DFT results

compound	space group	method	average volume per atom [A^3/atom]	experiment
Y3Rh7Si2	R-3m	r2SCAN+rVV10	17	-
KBr2Cl	P21/m	r2SCAN+rVV10	34	-
ordered BaMg1.5Zn0.5	R-3m	r2SCAN+rVV10	31	-
Nd2Ti2O5Se2	I4/mmm	r2SCAN meta-GGA	17	-
Pb2B2O5	C2/c	r2SCAN meta-GGA	15	-
CsBiPtO3	C2/m	r2SCAN meta-GGA	24	-
Ba2SrI6	I4/mmm	r2SCAN+rVV10	45	-
NaBaAu2Sb2	P-3m1	r2SCAN+rVV10	27	-
PaTe	Pm-3m	r2SCAN+rVV10	27	-
LuCCl	C2/m	r2SCAN meta-GGA	19	-
LuSn2	Cmcm	r2SCAN meta-GGA	25	-
(NF3)(BrF5)	P21/m	r2SCAN+D4	15	-
Sr4Al4Si4H3	P3m1	r2SCAN meta-GGA	20	-
Zn4PtO5	P42/mmc	r2SCAN meta-GGA	12	-
Li2HgSn	F-43m	r2SCAN meta-GGA	19	-
CaTl3	Pm-3m	r2SCAN meta-GGA	28	volume 27.54 Å³/atom (diffraction)
Sr7W4O19	C2	r2SCAN meta-GGA	13	-
PaHfMo2	Fm-3m	r2SCAN meta-GGA	19	-
CuAl2-type Mo2B	-	r2SCAN meta-GGA	12	volume 12.15 Å³/atom (diffraction)
SbIO2F4	P-1	r2SCAN+D4	17	-
ScTeCl	P42/mmc	r2SCAN+rVV10	30	-
thiospinel CuIr2S4	Fd-3m	r2SCAN meta-GGA	17	volume 17.05 Å³/atom (295 K, diffraction)
NaLiRa2F6	P4/mmm	r2SCAN meta-GGA	14	-
ordered K0.5Li0.5BeF3	I41/a	r2SCAN+rVV10	13	-